DFT results

BO (R-3m) by r2SCAN+D4 -> mean atomic volume 13 Å3/atom
Fe4MnSb12 (#204) by DFT-r2SCAN -> mean atomic volume 23 Å3/atom
Fe2Mn3Ge2Si (#72) by DFT-r2SCAN -> mean atomic volume 13 Å3/atom
Pt2MnLi (#139) by DFT-r2SCAN -> mean atomic volume 14 Å3/atom
KB4CN3 (P-6m2) by DFT-r2SCAN -> mean atomic volume 13 Å3/atom
BiW2Se3SBr2Cl (P-1) by DFT-r2SCAN -> mean atomic volume 26 Å3/atom
WSb11As12Te36 (#6) by r2SCAN+rVV10 -> mean atomic volume 31 Å3/atom
ordered Ga1.5Al0.5O3 (#11) by DFT-HSE06 -> mean atomic volume 10 Å3/atom
SnBaNaSbO6 (#216) by DFT-HSE06 -> mean atomic volume 13 Å3/atom
CsAsS3 (#4) by r2SCAN+rVV10 -> mean atomic volume 30 Å3/atom
manganese aluminum (#62) by DFT-r2SCAN -> mean atomic volume 14 Å3/atom
Ca3SrSiTe2 (#5) by r2SCAN+rVV10 -> mean atomic volume 30 Å3/atom
rock-salt ruthenium monohydride by DFT-r2SCAN -> mean atomic volume 8 Å3/atom
lithium indium oxide (#3) by DFT-r2SCAN -> mean atomic volume 11 Å3/atom
TaGaYBaN3 (#11) by DFT-PBEsol -> mean atomic volume 17 Å3/atom
magnesium selenide (#63) by DFT-r2SCAN -> mean atomic volume 22 Å3/atom
Sc7CuS6 (#148) by DFT-r2SCAN -> mean atomic volume 18 Å3/atom
Ta2TiO7 (#46) by DFT-r2SCAN -> mean atomic volume 12 Å3/atom
Ba3GeO (#57) by r2SCAN+rVV10 -> mean atomic volume 30 Å3/atom
Zr2N2Po (#139) by DFT-r2SCAN -> mean atomic volume 18 Å3/atom
PtIrGe2 (#31) by DFT-r2SCAN -> mean atomic volume 16 Å3/atom
Cs2Zr9C6Bi2Te2 (#148) by DFT-PBEsol -> mean atomic volume 22 Å3/atom
SnHfS4 (#13) by HSE06+D3 -> mean atomic volume 22 Å3/atom
Pd2Ni13Ta5 (#87) by DFT-r2SCAN -> mean atomic volume 12 Å3/atom
Y2RuIr (Fm-3m) by DFT-r2SCAN -> mean atomic volume 20 Å3/atom
TiAlAcSrO6 (#129) by DFT-HSE06 -> mean atomic volume 12 Å3/atom
monoclinic BiSrO3 by DFT-r2SCAN -> mean atomic volume 16 Å3/atom; vs observed: volume = 15.38 Å³/atom (diffraction)
Ge2AsTe3Cl (#166) by r2SCAN+D4 -> mean atomic volume 27 Å3/atom
ThSrSb (#139) by r2SCAN+rVV10 -> mean atomic volume 33 Å3/atom
orthorhombic ruthenium sesquisilicide by DFT-r2SCAN -> mean atomic volume 14 Å3/atom; vs observed: volume = 13.45 Å³/atom (diffraction)
cesium orthoborate (#167) by DFT-r2SCAN -> mean atomic volume 24 Å3/atom
TaSiTe (#129) by DFT-r2SCAN -> mean atomic volume 22 Å3/atom